Calculations on Ti2NiGa3 in #25 with r²SCAN (remark: metallic, and in good metals electrons carry most of the heat) yield a Pugh ratio (K/G) of 1.79, a longitudinal speed of sound of 5.88 km/s, a v_t of 3.33 km/s, an average elastic wave velocity v_m of 3.70 km/s, a Debye temperature (Θ_D) of 451 K and a glass limit of κ_lat of 1.2 W/m·K. With r²SCAN, we obtain for DyCuAl in #189 a plasma frequency of 3.76 eV, an RMS Fermi velocity of 4.04 ×10⁵ m/s, a ρλ of 15.1 ×10⁻¹⁶ Ω m², a lowest Drude plasma frequency of 3.40 eV, a maximum plasma frequency of 4.39 eV and a ρ × λ (best axis) of 11.7 ×10⁻¹⁶ Ω m². Calculations on NaTl2NbSe4 in #82 with r²SCAN+rVV10 yield an effective mass of conduction electrons within the a–b plane of 2.5 m_e and an electron mass parallel to the c-axis of 1.5 m_e. Calculations on Sb2Se3 in #12 with r²SCAN+rVV10 yield a K_0 of 28 GPa. In experiments on Sb2Se3 (Pnma), the bulk modulus is 32.7 GPa (powder, pressure-volume equation of state). Calculations on Ta2Ni3Pt2 in #12 with r²SCAN yield an ε′(633 nm) of 12 and an ε″(633 nm) of 23. Calculations on Ba6RhPtAg in P-31c with r²SCAN yield an average net Bader charge per Ba atom of 0.88 e, an average net Bader charge per Rh atom of -1.92 e, an average net Bader charge per Pt atom of -1.80 e and an average net Bader charge per Ag atom of -1.48 e. Calculations on Gd8Rh5C12 in #12 with r²SCAN yield a 5d orbital population per Gd atom (occupied states) of 1.9, a band center ε_5d − E_F of occupied Gd states of -3.43 eV, a 4f orbital population per Gd atom (occupied states) of 7.1, a band center ε_4f − E_F of occupied Gd states of -5.17 eV, a 4d orbital population per Rh atom (occupied states) of 8.2 and a band center ε_4d − E_F of occupied Rh states of -2.63 eV. With r²SCAN+rVV10, we obtain for CsTl2BS3 in P21/m a hole effective mass along the b axis of 1.0 m_e, a valence-band hole effective mass at an angle of 4° to a of 1.6 m_e and a m_h* (4° from c*) of 3.5 m_e.